Calculated properties

- CsKSn2 [P42/n]: HSE06 calculated minimum direct energy gap 1.22 eV
- potassium lutetium telluride (KLuTe2) [P6_3/mmc]: HSE06 calculated minimum direct energy gap 2.60 eV
- CsAu3Te2 [R3m]: HSE06 calculated minimum direct energy gap 2.30 eV, crystal density 6.27 g cm⁻³, E_compound − E_competing phases 27 meV per atom
- thallium vanadium oxide (TlVO3) [Pnma]: HSE06 calculated minimum direct energy gap 4.11 eV
- yttrium bismuth vanadium oxide (YBiV2O8) [I-4]: HSE06 calculated minimum direct energy gap 3.76 eV; vs experiment: Bi0.5Y0.5VO4 (alloy, I41/amd): band gap 2.7 eV (diffuse reflectance onset)
- Li2MoO4 [C2/c]: HSE06 calculated minimum direct energy gap 4.77 eV
- KBe4SbO7 [P3m1]: r²SCAN calculated minimum direct energy gap 4.02 eV
- Li4CuNBr2 [Immm]: HSE06 calculated minimum direct energy gap 2.43 eV